DFT results

InAlSb2 (R3m), -0.8% uniaxial strain along [11-20] by hybrid DFT (HSE06) → computed electronic band gap 1.03 eV
orthorhombic RuTi (Pnma) by DFT (r2SCAN) → computed electronic band gap 0.00 eV; vs expt.: RuTi (B2, Pm-3m): band gap = 0 eV (a metal, no gap)
RuO2 (P42/mnm), +1.5% biaxial strain in the (110) plane by hybrid DFT (HSE06) → computed electronic band gap 0.00 eV; vs expt.: unstrained RuO2 (rutile, P42/mnm): band gap = 0 eV (metallic, no gap)
tetragonal AlGaIn₂S₄ (I-4) by DD-RSH-CAM+SOC → computed electronic band gap 2.32 eV
tetragonal ZnAg₂Se₄ (I4₁/a) by hybrid DFT (HSE06) → computed electronic band gap 0.00 eV
monoclinic GeSiCSn (Cc) by hybrid DFT (HSE06) → computed electronic band gap 0.47 eV
Cs2HgGeSe4 (I-4) by DD-r2SCANH → computed electronic band gap 2.37 eV
Cs2VOF5 (I4mm) by DFT (PBEsol) → computed electronic band gap 2.98 eV
orthorhombic W₃Nb (Immm), pressurized to 2 GPa by rev-vdW-DF2 → computed electronic band gap 0.00 eV
cubic BAs (F-43m), -1% isotropic strain within the (110) plane by DD-r2SCANH → computed electronic band gap 1.74 eV; vs expt.: unstrained BAs (zincblende, F-43m): band gap = 1.83 eV (single crystal, UV-Vis transmission)
trigonal Ce₂O₂Se (P-3m1) by DFT (r2SCAN) (remark: doubtful: the cell isn't fully relaxed) → computed electronic band gap 0.06 eV
Si4Ge2SnC (Cm) by sX-LDA → computed electronic band gap 0.00 eV